First-principles data

In the lab, WS2 (R3m) shows an ionisation energy of 5.74 eV (film, 1 layer).
Q: What does PBE give for a 2D slab of rhombohedral tungsten disulfide (4L) (remark: doubtful)?
A: The VBM depth below vacuum is 4.9 eV.

Task: estimate the MACE-MPA-0 (machine-learned potential) result for a (1 0 0)-oriented Pb$_{4}$SSe$_{2}$Te surface (space group C2/m) (slab thickness = 7.1 Å).
Answer: surface energy per unit area 0.5 J/m²

Task: estimate the HSE06 result for Hg$_{2}$SeTe (space group P3m1).
Answer: calculated bandgap 0.0 eV

Task: estimate the PBEsol result for a (1 1 0)-oriented Ru$_{2}$TaTi surface (space group P4/mmm) (slab thickness = 8.7 Å) (remark: doubtful).
Answer: density of states within about 0.2 eV of the Fermi energy 0.726 states/eV per atom